Calculated properties

DFT (LDA) predicts that YInO3 [P63/mmc] (on the lattice of LaInO3) has a calculated minimum direct band gap of 1.999 eV.
B3LYP predicts that BeCd4S5 [I-4] (at 2 GPa) has a calculated minimum direct band gap of 2.986 eV.
GLLB-SC predicts that Bi2O2Se [I4/mmm] (+3% shear strain between [001] and [110]) has a calculated minimum direct band gap of 2.507 eV.
DSH gives BeZn3Te4 [I-42m] (-2% biaxial strain in the (001) plane) a calculated minimum direct band gap of 3.144 eV.
PBE0-1/3+SOC predicts that Ba2CaCl6 [P-62m] has a calculated minimum direct band gap of 6.787 eV, a VRH shear modulus G of 16.50 GPa, a VRH-averaged elastic modulus E of 43.41 GPa, a second-order elastic constant C11 of 60.02 GPa, a second-order elastic constant C12 of 33.55 GPa and a second-order elastic constant C13 of 26.96 GPa.
r²SCAN+D3(BJ)-ATM gives MgHg2Zn3Te6 [P3m1] a calculated minimum direct band gap of 0.779 eV.
DFT-PBEsol gives Al2B3N4As [Imm2] (on the lattice of Al2B3N4P) (remark: doubtful: the gap is so narrow that the bands may be crossed or inverted) a calculated minimum direct band gap of 0.226 eV.
DFT (r2SCAN) gives InAl3N4 [Amm2] (+3% biaxial strain in the (001) plane) a calculated minimum direct band gap of 2.428 eV.
DFT-PBEsol gives ScIn4GaN6 [C2/m] a calculated minimum direct band gap of 0.487 eV.
evGW0@r²SCAN gives CoBr3 [C2/m] a calculated minimum direct band gap of 2.853 eV.
DD-r²SCANH+SOC predicts that CsRb2MgBr5 [Immm] (+1.5% biaxial strain in the (100) plane, other dimensions held) has a calculated minimum direct band gap of 6.773 eV.
DFT (r2SCAN) predicts that chalcopyrite AgInTe2 (-0.8% biaxial strain in the (100) plane) has a calculated minimum direct band gap of 0.553 eV. When unstrained AgInTe2 (I-42d) is measured, the smallest direct gap is 1.12 eV (300 K, absorption).
HLE17 predicts that KHI2 [I4/mcm] has a calculated minimum direct band gap of 4.394 eV.
HISS+SOC predicts that AgCuSc2Se4 [I-42m] (-0.75% uniaxial strain along [001]) has a calculated minimum direct band gap of 2.668 eV.
optB88-vdW predicts that Cu2Al2SeS3 [C2] has a calculated minimum direct band gap of 1.393 eV.
DD-PBE0 predicts that Rb2LiIrBr6 [P-3m1] (on the lattice of Cs2LiIrBr6) has a calculated minimum direct band gap of 4.499 eV.
evGW@r²SCAN predicts that SrHfO3 [Cmcm] has a calculated minimum direct band gap of 5.514 eV. As measured, SrHfO3 (Pnma) has a band gap of 6.1 eV (film, spectroscopic ellipsometry).
GLLB-SC predicts that RuAsTe [P21/c] (+3.6% shear strain between [100] and [010]) has a calculated minimum direct band gap of 1.514 eV.
hybrid DFT (HSE06) predicts that Rb2PbSb2 [Ibam] (on the lattice of Cs2PbSb2) has a calculated minimum direct band gap of 0.923 eV.
optB88-vdW predicts that LiCdPO4 [I-4] has a calculated minimum direct band gap of 3.743 eV.
DFT (r2SCAN) gives SnSi5 [I-4m2] a calculated minimum direct band gap of 0.481 eV.
DFT (r2SCAN) gives Al4GeO8 [C2/m] (-1% uniaxial strain along [100]) a calculated minimum direct band gap of 4.873 eV.
optB86b-vdW predicts that Ba2SnI6 [C2/m] (on the lattice of Sr2SnI6) has a calculated minimum direct band gap of 2.482 eV.
r²SCANh predicts that Ge2SSe3 [Cm] (-1.2% biaxial strain in the (001) plane) has a calculated minimum direct band gap of 2.104 eV.